Simulation summary

Compound	Symmetry	Functional	Largest spin moment on one atom [μB]	experiment
CdCl2-type CoCl2	-	HSE06	2.668	ordered moment 3 μB (rhombohedral, for Co, neutron diffraction)
SrMn2As2	P-3m1	r2SCAN	4.073	ordered moment 3.6 μB (trigonal CaAl2Si2-type, for Mn, neutron diffraction)
CaLa2FeO6	R-3	LDA	1.597	-
Gd2Ni12P7	P-6	PBE+U	6.900	-